Q: What does r2SCAN+rVV10 give for LiSbO2 [P3m1] (remark: doubtful: it relaxed to a cell whose proportions differ from the given one's by over 8%)?
A: The average volume per atom is 15.8 Å³/atom.

Q: What does PET-OMat-S (machine-learned potential) give for ordered Ti<sub>1.5</sub>Zr<sub>0.5</sub>NbN<sub>3</sub> [P3m1]?
A: The modulus of rigidity (Hill average) is 129.0 GPa, the Young's modulus E in the Hill approximation is 332.7 GPa, the C<sub>11</sub> is 416.6 GPa, the C<sub>12</sub> is 155.2 GPa, the C<sub>13</sub> is 209.8 GPa and the C<sub>33</sub> is 394.8 GPa.

Q: What does r²SCAN give for hexagonal Gd<sub>2</sub>O<sub>3</sub>?
A: The maximum spin magnetic moment on a single atom is 6.837 μB.

Task: estimate the GGA-PBEsol result for alpha-Zr [P6<sub>3</sub>/mmc].
Answer: DOS within ~0.2 eV of E<sub>F</sub> 1.020 states/eV per atom and Fermi-surface average of v<sub>F</sub> 3.344 10⁵ m/s

Q: What does GGA-PBEsol give for D022 TaAl3 [I4/mmm] (-1% uniaxial strain along [110]) (remark: without LO-TO splitting)?
A: The maximum zone-center phonon frequency (no LO-TO splitting) is 376 1/cm.

Task: estimate the GGA-PBE result for SrMgS<sub>2</sub> [R-3m].
Answer: average volume per atom 22.5 Å³/atom

Q: What does rigid-ion Morse (force field) give for Ca<sub>4</sub>ZnO<sub>5</sub> [I4/mmm] (uniaxially strained by +1.6% along [001])?
A: The average volume per atom is 13.0 Å³/atom.

Q: What does TPSS give for MgCd5Se6 [P3m1]?
A: The computed minimum direct band gap is 1.059 eV.

Task: estimate the GGA-PBE result for Ge3N4 [Fd-3m] (on the lattice of Si3N4) (remark: without LO-TO splitting).
Answer: maximum zone-center phonon frequency (no LO-TO splitting) 1064 1/cm

Q: What does LDA give for Hf3ZrS5Se3 [Pm] (+4.5% uniaxial strain along [100])?
A: The hole effective mass m<sub>h</sub>* harmonically averaged over directions is 0.271 mₑ, the ΔE vs. the undeformed cell is 17.58 meV per atom and the uniaxial normal stress (compression negative) is 5.741 GPa.

Task: estimate the vdW-DF2 result for RuIrO<sub>4</sub> [Cmmm] (biaxially strained by -2.25% in the (100) plane).
Answer: average volume per atom 11.1 Å³/atom

Q: What does HSE06@PBE give for Ga7AlAs8 [P-4m2]?
A: The computed band-gap energy is 1.40 eV.

Task: estimate the GGA-PBE result for MgCd<sub>2</sub>O<sub>3</sub> [P-3m1] (biaxially strained by -2% in the (0001) plane).
Answer: out-of-plane strain ε<sub>⊥</sub> for the (0001) orientation 1.544 %

Task: estimate the revPBE result for Sc<sub>2</sub>AlN<sub>3</sub> [Immm].
Answer: computed band-gap energy 0.56 eV

Task: estimate the GGA-PBE result for AuNi2 [I4/mmm] (spins alternating (110) planes).
Answer: maximum spin magnetic moment on a single atom 0.000 μB

Q: What does r²SCAN give for CrNiSe<sub>2</sub> [P-3m1] (pressurized to 2.5 GPa)?
A: The magnetization M is 0.50 μB/atom.

Q: What does PET-OMat-S+D3(BJ) (machine-learned potential) give for ordered GaSe<sub>0.5</sub>S<sub>0.5</sub> [P-6m2] (biaxially strained by -1% in the (0001) plane)?
A: The average volume per atom is 22.6 Å³/atom.

Task: estimate the GGA-PBE result for CoNi<sub>2</sub>Si<sub>6</sub> [P-3m1].
Answer: lattice parameter a 3.820 Å, length of lattice vector c 9.333 Å, crystal density 4.854 g/cm³, ⟨d<sub>NN</sub>⟩ 2.314 Å, minimum distance from Si to its nearest neighbors 2.286 Å and largest Si–ligand distance in the first coordination shell 2.699 Å

Task: estimate the r²SCAN result for CrSnO<sub>4</sub> [P2<sub>1</sub>/c].
Answer: magnetization M 0.00 μB/atom

Task: estimate the GGA-PBE result for TiS [F-43m].
Answer: heat of formation -0.95 eV/atom
In experiments on TiS (P63/mmc), the formation enthalpy is -1.41 eV/atom (298 K).

Task: estimate the PET-OMat-S (machine-learned potential) result for L10 FePt [P4/mmm].
Answer: average volume per atom 13.0 Å³/atom
In experiments on it, the volume is 13.70 Å³/atom (diffraction).

Task: estimate the rev-vdW-DF2 result for ordered Hf<sub>0.8</sub>Zr<sub>0.2</sub>N [R-3m] (pressurized to 6 GPa).
Answer: average volume per atom 11.3 Å³/atom

Task: estimate the PBE+D3(BJ) result for MgB<sub>2</sub>H<sub>8</sub> [P-3m1].
Answer: heat of formation -0.12 eV/atom

Task: estimate the GGA-PBE result for elpasolite Cs<sub>2</sub>LiYCl<sub>6</sub> (pressurized to 1.5 GPa) (remark: without LO-TO splitting).
Answer: maximum zone-center phonon frequency (no LO-TO splitting) 285 1/cm

Q: What does PBE+U give for Ba3Ni2MoO9 [P63/mmc]?
A: The lattice parameter a is 5.707 Å and the length of lattice vector c is 14.33 Å.

Task: estimate the GGA-PBEsol result for an ultrathin sheet of Sc<sub>2</sub>Se<sub>2</sub>Te (under an in-plane biaxial strain of +2.4%).
Answer: lowest zone-center optical phonon frequency (negative if imaginary) 58.52 1/cm

Q: What does RPBE give for Cu<sub>2</sub>ScAlO<sub>4</sub> [P-3m1]?
A: The heat of formation is -2.04 eV/atom.

Task: estimate the Stillinger-Weber (force field) result for ordered CdSe<sub>0.2</sub>Te<sub>0.8</sub> [Imm2] (remark: without LO-TO splitting).
Answer: maximum zone-center phonon frequency (no LO-TO splitting) 233 1/cm

Task: estimate the r²SCAN result for Li<sub>3</sub>Ge [Fm-3m].
Answer: lowest zone-center optical phonon frequency (negative if imaginary) 217.8 1/cm

Task: estimate the r²SCAN result for ordered Ge<sub>0.5</sub>Si<sub>0.5</sub>O<sub>2</sub> [F-43m] (lattice fixed to that of SnSiO<sub>4</sub>).
Answer: effective mass of electrons 0.38 mₑ

Task: estimate the optB88-vdW result for GaAl<sub>2</sub>P<sub>3</sub> [Cm] (remark: doubtful: it includes the strain energy of another functional's geometry).
Answer: ΔE vs. Imm2 order -0.369 meV per atom

Q: What does GGA-PBE give for ordered Hf<sub>0.25</sub>Zr<sub>0.25</sub>Ti<sub>0.5</sub>O<sub>2</sub> [Pmm2] (pressurized to 7.5 GPa)?
A: The computed minimum direct band gap is 2.335 eV.